DFT results

## GeSi9 [Cm], neutral Ge-on-Si antisite (site 7 of 9), 30-atom cell
LDA results
calculated widest band gap in the vicinity of the Fermi level: 0.607 eV
calculated HOMO-LUMO energy gap ΔE_HL: 0.607 eV

## delta′-NbN(10-10) surface, film thickness 5.0 Å
GGA-PBEsol results
D(E) averaged from about 0.2 eV below to about 0.2 eV above E_F: 0.610 states/eV per atom

## Hf2GeSiO8 [No. 82]
GGA-PBE results
density: 7.932 g cm⁻³
mean nearest-neighbour distance: 1.798 angstrom
a-axis lattice constant: 4.819 angstrom
mean Hf–neighbor distance (8 nearest neighbors): 2.204 angstrom

## B1 MgO(001) surface, film thickness 12.6 Å
r²SCAN results
electron affinity χ: 1.15 eV
lab value: MgO (rocksalt, Fm-3m): electron affinity 0.85 eV (300 K)

## YInO3 [No. 161], Ce substituting for In, 12.5% Ce substitution
GGA-PBEsol results
remark: doubtful: the moment doesn't fit the electron count, so bands are partly filled on this k-mesh
total spin moment per cell: 0.570 Bohr magnetons
maximum spin magnetic moment on a single atom: 0.586 Bohr magnetons

## MnBi2Te4, neutral vacant Te site (next to 3 Mn) in a sheet, calculated in a cell of 28 atoms
GGA-PBEsol results
thickness excluding van der Waals radii: 10.82 angstrom
mean outward relaxation of the nearest neighbours around the defect: 0.163 angstrom
largest atomic shift in the host crystal: 0.367 angstrom

## TiAl3O6 [No. 146]
optB88-vdW results
magnetic moment per atom: 0.10 Bohr magnetons per atom

## In4Al2PSb5 [P3m1], neutral P-on-In antisite (site 3 of 4), 36-atom cell, from the pure elements
MACE-MPA-0 (machine-learned potential) results
E_form: 1.01 eV

## GaAlNAs [No. 156]
GGA-PBEsol results
a-axis lattice constant: 3.563 angstrom
lattice constant c: 5.996 angstrom
density: 4.675 g cm⁻³
mean nearest-neighbour distance: 2.060 angstrom
min. internuclear distance: 1.881 angstrom

## In2TeSe [No. 8], two-dimensional structure, 1-layer-thick film
rev-vdW-DF2 results
electron affinity χ: 4.49 eV

## CdZn2O3 [No. 8]
GGA-PBE results
a-axis lattice constant: 12.52 angstrom
b: 3.385 angstrom
lattice constant c: 8.064 angstrom
density: 5.837 g cm⁻³
mean nearest-neighbour distance: 2.034 angstrom
lattice parameter β (conventional cell): 104.1 deg

## AlIn2GaTeSe3 [No. 8]
LDA results
electron effective mass m*: 0.10 m0

## wolframite-type ScNbO4(001) surface, film thickness 10.1 Å
HSE results
calculated band gap: 4.60 eV
lab value: ScNbO4 (P2/c): optical gap 4.8 eV (from a fit with excitons, not a Tauc plot, at room temperature, by diffuse reflectance, on a powder)

## KSbS2(001) surface [No. 15], film thickness 5.8 Å
r²SCAN results
electron affinity χ: 3.30 eV

## In2Au3Sb5(11-20) surface [No. 160], film thickness 6.7 Å
WC results
electron work function: 4.47 eV

## Fe3Ni2, (001) film, about 13 Å thick ({100} on the underlying tetragonal axes), with Pt for the outermost Ni
r2SCAN+rVV10 results
electron work function: 4.96 eV